First-principles data

RPBE run on β-MoB (Cmcm) finished: unit-cell edge length a = 3.1724 Å, lattice constant b = 8.5602 Å, lattice parameter c = 3.1022 Å; vs expt.: a = 3.142, b = 8.496, c = 3.072 Å (on the paper's own axes)
DFT-LDA run on Pca2₁ Hf0.5Zr0.5O2 with 12.5% Ce on the cation sites, (001) film, equibiaxial strain -2%, one SQS realization, cell contents Hf14Zr14Ce4O64 (remark: not checked against measurements) finished: cell parameter a = 5.125 Å, b = 4.949 Å, lattice constant c = 5.154 Å
GGA-PBEsol run on zinc-blende-type Al0.75Sc0.25N alloyed with Ge, with cation-site fractions of 6.25% Ge and 2.08% compensating vacancies, zero stress, one Al32Sc12Ge3N48 special quasirandom structure (SQS) (remark: not checked against measurements) finished: cell parameter a = 4.504 Å
r²SCAN+rVV10 run on Pca2₁ Hf0.5Zr0.5O2 with 6.25% Ge on the cation sites, (111) film, equibiaxial strain 0%, one SQS realization, cell contents Hf15Zr15Ge2O64 (remark: not checked against measurements) finished: cell parameter a = 5.285 Å, b = 5.010 Å, lattice constant c = 5.044 Å